Simulation summary

1. Ni3Al5 in Cmmm: SevenNet-0 (machine-learned potential) cell volume per atom 13 Å³/atom
2. Cd1 K1 Li1 O2 in C2/m: DFT (LDA) cell volume per atom 14 Å³/atom
3. Hf3 O5 in C2/c: MACE-MPA-0 (machine-learned potential) cell volume per atom 13 Å³/atom
4. C6H18B3Cl6N3Ge3 in R3c: r2SCAN+D3(BJ) cell volume per atom 13 Å³/atom
5. Hg1 K2 Si1 Te4 in I-42m, +1.5% strain applied along the [001] axis: DFT-PBEsol cell volume per atom 32 Å³/atom
6. Nb1 O1 in I-4m2: DFT (r2SCAN) (remark: doubtful) cell volume per atom 13 Å³/atom [experiment: Nb1 O1 (Pm-3m): volume 12.44 Å³/atom (diffraction)]
7. Ta2 Ti2 W3 in R-3m: HSEsol+SOC cell volume per atom 16 Å³/atom
8. Ru3CoAl4 in I4/mmm, +1% biaxial strain in the (110) plane: MACE-MPA-0 (machine-learned potential) cell volume per atom 13 Å³/atom
9. Co6 Ni1 Ti5 in Immm, external pressure of 4.5 GPa: DFT-PBEsol cell volume per atom 12 Å³/atom
10. ordered Ba0.5Sr0.5O2 in C2/m, external pressure of 8 GPa: SevenNet-0 (machine-learned potential) cell volume per atom 15 Å³/atom
11. ferrocene (C10H10Fe) in P21/c, external pressure of 3 GPa: rVV10 cell volume per atom 8 Å³/atom
12. Hf1 In2 Pt12 Zr1 in I4/mmm, ε_biax = +1.5% in the (110) plane: DFT-PBEsol cell volume per atom 16 Å³/atom
13. Ba3Ga4Sn2 in C2/m: SevenNet-l3i5 (machine-learned potential) cell volume per atom 32 Å³/atom
14. MgCuAgI4 in Ama2: GFN1-xTB (tight binding) cell volume per atom 35 Å³/atom
15. C2 Hf1 V2 in C2: DFT-PBEsol cell volume per atom 12 Å³/atom
16. ScGeSbSe4 in R3m, +0.8% biaxial strain in the (0001) plane: rev-vdW-DF2 cell volume per atom 25 Å³/atom
17. PdAgSn6 in R-3: DFT (r2SCAN) cell volume per atom 25 Å³/atom
18. Ge1 Ir1 in Pnma, external pressure of 9 GPa: DFT-PBEsol cell volume per atom 15 Å³/atom [experiment: Ge1 Ir1 (Pnma) at ambient pressure: volume 15.37 Å³/atom (diffraction)]
19. BaTaSbO6 in P312: PET-OMAD-S (machine-learned potential) cell volume per atom 16 Å³/atom
20. Cs2TlPO4 in Imm2: SCAN cell volume per atom 21 Å³/atom
21. CuAu-type CuGaS2: DFT (r2SCAN) cell volume per atom 19 Å³/atom [experiment: CuGaS2 (I-42d): volume 18.72 Å³/atom (diffraction)]
22. LuMnOTe2 in C2/m: DFT (r2SCAN) cell volume per atom 22 Å³/atom
23. Ge1 Mg2 S4 in Fd-3m: hybrid DFT (HSE06) cell volume per atom 19 Å³/atom
24. As1 Mg2 P3 Sn2 in C2: PET-MAD-S 1.6 (machine-learned potential) cell volume per atom 26 Å³/atom